Computed values

Within r²SCAN, tetragonal Pb2ZrO2Se2 in I4/mmm is found to have a volume of 20.5 Å³/atom.
Pt5Cu in P4/mmm was studied in LDA, where its calculated band gap equals 0.00 eV.
Pd2Al in P63/mmc was studied in r²SCAN, where its bulk modulus equals 176 GPa.
Within PET-OMat-S (machine-learned potential), Ag2AuSn in P3m1 is found to have a formation energy of 0.04 eV/atom.
Within GFN1-xTB (tight binding), In4Al2P5As in P3m1 (+1.6% biaxial strain in the (0001) plane) is found to have a volume of 25.1 Å³/atom.
Within r2SCAN+D3(BJ), orthorhombic Ga2BPAs2 in Imm2 (+1% biaxial strain in the (001) plane) is found to have a volume of 18.7 Å³/atom.
Within PET-OMAD-S (machine-learned potential), hexagonal YGe in P6_3/mmc (started as NiAs type) is found to have an energy relative to the Cmcm structure of 399.2 meV/atom.
rhombohedral Zr5Zn2C3 in R-3m was studied in vdW-DF3-opt1, where its calculated band gap equals 0.00 eV.
tetragonal Ca3Sc2O6 in I4/mmm (on the lattice of Ca3Al2O6) was studied in HSE06+BSE, where its binding energy of the lowest direct exciton equals 0.689 eV and its refractive index at 589 nm with excitons equals 2.010.
Within MACE-MPA-0 (machine-learned potential), orthorhombic CaFeOTe in Cmcm is found to have an elastic Debye temperature of 276.4 K.
Within r²SCAN, monoclinic SrAu2ZnSn in C2 is found to have a density of states within about 0.4 eV of the Fermi level of 0.415 states/eV per atom and an energy relative to the I-4m2 order of 7.087 meV/atom.
Within HSE06+D3(BJ), α-As2Te3 (+3% shear strain between [001] and [010]) is found to have a calculated smallest direct gap of 0.828 eV. Measurements on unstrained As2Te3 (monoclinic, C2/m) find a band gap of 1.0 eV (0 K).
Within PBEsol, VZrCN in R3m is found to have a density of states within about 0.2 eV of the Fermi level of 0.439 states/eV per atom and a mean Fermi velocity of 4.089 10⁵ m/s.
Within rigid-ion Morse (force field), monoclinic CaGe2O5 (-1.2% biaxial strain in the (100) plane) is found to have a volume of 11.6 Å³/atom. Experimentally, unstrained CaGe2O5 (P1) has a volume of 11.28 Å³/atom (diffraction).
hexagonal LaGe in P6_3/mmc (started as wurtzite) was studied in PBEsol (remark: doubtful), where its mean Fermi velocity equals 2.807 10⁵ m/s.
LiNbO3-type ZnSnO3 in R3c (+1.5% biaxial strain in the (11-20) plane) was studied in PBEsol, where its volume equals 11.5 Å³/atom.
Within PET-OMat-S (machine-learned potential), rhombohedral CuAg3Al3 in R3m is found to have a volume of 16.2 Å³/atom.
LaLuO3 in P3m1 was studied in r²SCAN, where its lowest optical phonon at the zone centre (negative if imaginary) equals 103.9 cm⁻¹.
Within HSE06, tetragonal HfRu4Zn2Ge in P4/mmm is found to have a lowest optical phonon at the zone centre (negative if imaginary) of 100.2 cm⁻¹.
rhombohedral WMoSi3C5 in R3m (-4.5% biaxial strain in the (0001) plane) was studied in HSE06, where its density of states within about 0.2 eV of the Fermi level equals 0.312 states/eV per atom.
Cd2GeO4 in Pbam was studied in SevenNet-l3i5 (machine-learned potential), where its volume equals 12.1 Å³/atom. Experimentally, Cd2GeO4 (Pnma) has a volume of 13.54 Å³/atom (diffraction).
trigonal SnCd2STe2 in P-3m1 (on the lattice of SnGe2STe2) was studied in r²SCAN, where its density of states within about 0.2 eV of the Fermi level equals 0.146 states/eV per atom.
Within LDA, Ba2Bi2O5 in Ima2 (remark: doubtful: it includes the strain energy of another functional's geometry) is found to have a formation energy of -2.09 eV/atom.
B19 TiPd in Pmma (-1.2% uniaxial strain along [100]) was studied in HSE06, where its density of states within about 0.2 eV of the Fermi level equals 0.746 states/eV per atom, its mean Fermi velocity equals 3.889 10⁵ m/s, its energy relative to the unstrained cell equals 1.218 meV/atom and its uniaxial stress, positive in tension equals -2.133 GPa.
Within r2SCAN+rVV10, rhombohedral Mg2AlTaO6 in R3 (remark: doubtful: it includes the strain energy of another functional's geometry) is found to have a formation energy of -3.22 eV/atom.
hexagonal HfS in P6_3/mmc was studied in LDA, where its elastic constant C13 equals 120.7 GPa, its elastic constant C33 equals 344.6 GPa, its elastic constant C44 equals 192.2 GPa, its Poisson's ratio (Hill average) equals 0.251, its longitudinal speed of sound in a polycrystal equals 5.473 km/s and its transverse speed of sound in a polycrystal equals 3.156 km/s.
Within PET-OMAD-S (machine-learned potential), Mg6SSe2Te3 in Pm (remark: without LO-TO splitting) is found to have a highest zone-center phonon of 322 cm-1.
monoclinic FePd4Co4 in C2/m was studied in PET-OMat-S (machine-learned potential), where its volume equals 13.2 Å³/atom.
Within PBEsol, rhombohedral InIrF6 in R-3 is found to have a formation energy of -1.86 eV/atom.
Within r²SCAN, tetragonal BaZnPb2 in I4/mmm is found to have a density of states within about 0.2 eV of the Fermi level of 0.469 states/eV per atom.
Within N12-SX, KNaThCl6 in Cm (on the lattice of KNaPuCl6) is found to have a calculated band gap of 6.58 eV.
orthorhombic Nb3SbO8F4 in Pmm2 was studied in PBEsol (remark: doubtful), where its hole mass (harmonic mean over directions) equals 1.715 m_e.